1. ordered Na0.5Li2.5Sb (No. 166): r2SCAN meta-GGA average volume per atom 19 Å³/atom
2. Na2Zn2O3 (No. 14): r2SCAN meta-GGA average volume per atom 13 Å³/atom [expt.: volume 12.91 Å³/atom (diffraction)]
3. potassium diiodoargentate (No. 36): DFT (PBEsol) average volume per atom 37 Å³/atom
4. SrGa2Br5F (No. 19): r2SCAN meta-GGA average volume per atom 31 Å³/atom
5. ZnIn2SnN4 (I-42m): r2SCAN meta-GGA average volume per atom 15 Å³/atom
6. GeOsS (No. 14): r2SCAN meta-GGA average volume per atom 16 Å³/atom
7. LuCuGe (No. 186): r2SCAN meta-GGA average volume per atom 18 Å³/atom
8. TiCu2P (No. 63): r2SCAN meta-GGA average volume per atom 13 Å³/atom
9. Cs3NaO (No. 194): r2SCAN+rVV10 average volume per atom 54 Å³/atom
10. LiCaSc2C4 (No. 71): r2SCAN meta-GGA average volume per atom 13 Å³/atom
11. Na11Te4F3 (Imm2): r2SCAN meta-GGA average volume per atom 24 Å³/atom
12. In3AsTe3 (Pmm2): HSE06 hybrid DFT average volume per atom 34 Å³/atom
13. Y3C5 (Cmmm): r2SCAN meta-GGA average volume per atom 14 Å³/atom
14. Na3LuSi2O6(OH)2 (No. 15): r2SCAN meta-GGA average volume per atom 12 Å³/atom
15. Cs3LaOBr4 (No. 65): r2SCAN meta-GGA average volume per atom 37 Å³/atom
16. Pt3InAl2 (No. 191): r2SCAN meta-GGA average volume per atom 18 Å³/atom